Calculated properties

crystal  space group  case  experimental value  theory  remark  highest Γ-point phonon frequency [cm-1]
K4SeS5  Cm  -  -  DFT-PBEsol  without LO-TO splitting  439
YFI2  P63/mmc  +1.5% (11-20) biaxial strain  -  HSE06+D3  without LO-TO splitting  300
SrRh2B2N  I4/mmm  -  -  DFT-PBEsol  without LO-TO splitting  1189
Pd3Pt3Ge2Si  P-6  -  -  PET-OMAD-S (machine-learned potential)  without LO-TO splitting  359
Cd2MgS3  Immm  -  -  DFT-r2SCAN  without LO-TO splitting  262
AgFrF5  C2/m  (010)-plane biaxial strain: +2%, cell clamped out of plane  -  DFT-r2SCAN  without LO-TO splitting  600
NiBa  P63/mmc  in the BaPt lattice  -  DFT-PBEsol  without LO-TO splitting  110
WCoN2  P63mc  -  -  DFT-HSE06  not the ground state; without LO-TO splitting  867
CdSb2  I4122  -  -  DFT (LDA)  without LO-TO splitting  177
Cd2STe  R-3m  pressure: 2 GPa  -  r2SCAN+rVV10  without LO-TO splitting  211
AlCoVLi  F-43m  +2.4% (001) biaxial strain  -  DFT-HSE06  without LO-TO splitting  531
BaAg2SiS4  I222  on the lattice of BaAg2SiSe4  -  DFT-r2SCAN  without LO-TO splitting  465
Y2HfP3  P-3m1  -  -  DFT-HSE06  without LO-TO splitting  348
Be2HgPbTe4  P3m1  -  -  PET-MAD-S 1.6 (machine-learned potential)  without LO-TO splitting  439
Mg3Te2S  Cc  -1.5% (001) biaxial strain  -  DFT-PBEsol  without LO-TO splitting  326
CsCaCO3F  P-6m2  -  -  DFT-PBEsol  without LO-TO splitting  1461
CdTiWO6  P312  -  -  DFT-r2SCAN  without LO-TO splitting  801
beta-HgS  -  +1% strain applied along the [001] axis  HgS (F-43m): highest zone-centre phonon 177 cm⁻¹ (film, optical spectra)  DFT-PBEsol  without LO-TO splitting  179
NbTa2W3  Cmm2  -  -  PET-OMAD-S (machine-learned potential)  without LO-TO splitting  203
CdMgSTe  P3m1  +1% strain applied along the [0001] axis  -  DFT-r2SCAN  without LO-TO splitting  341
Pd3Sc2Ca  P4/mmm  -  -  DFT-r2SCAN  without LO-TO splitting  239
V2RbCsN4  F-43m  +1% strain applied along the [110] axis  -  DFT-PBEsol  without LO-TO splitting  1050
Zn2AgPd2Ca  P-3m1  -  -  DFT-r2SCAN  without LO-TO splitting  203
Pt5Se6Te4  P3m1  pressure: 1 GPa  -  rVV10  without LO-TO splitting  190